DFT results

At the HSE06 level, the (01-12) surface of TiBr2 (P-3m1) (ending in Br over Ti, from the bulk band edges) shows an E_vac − E_VBM of 5.13 eV.
At the r2SCAN+rVV10 level, a (201)-oriented surface of monoclinic Sb2Se3 (C2/m, #12) (Se termination above Se and Sb, from the bulk band edges) shows an E_vac − E_VBM of 5.26 eV. When Sb2Se3 (orthorhombic, Pbnm setting, Pnma) is measured, the ionisation energy is 5.13 eV ((100) face, XPS valence band edge and secondary electron cut-off).
At the HSE06 level, a (10-1)-oriented surface of monoclinic Fe2(SeO4)3 (P2_1/c, #14) (3 O termination above O, Se and O, from the bulk band edges) shows an E_vac − E_VBM of 11.08 eV.
According to r²SCAN, the (20-25) surface of Ca2Pt3O8 (R-3m) (ending in Ca over O, from the bulk band edges) has an E_vac − E_VBM of 4.93 eV.
At the HSE06 level, the (10-11) surface of Sr4HfO6 (R-3c) (ending in O over 2 Sr, from the bulk band edges) shows an E_vac − E_VBM of 4.49 eV.
According to r²SCAN, the (10-12) surface of CaSnTeO6 (P-31c) (ending in 2 O over O, from the bulk band edges) has an E_vac − E_VBM of 7.94 eV.
According to r²SCAN, the (101) surface of Zn2SiO4 (I-42d) (ending in half a plane of Zn over Zn and O, from the bulk band edges) has an E_vac − E_VBM of 6.78 eV.
At the r²SCAN level, a (20-1)-oriented surface of monoclinic Ag2Ga2TeS3 (C2, #5) (Ag termination above S, from the bulk band edges) shows an E_vac − E_VBM of 5.59 eV.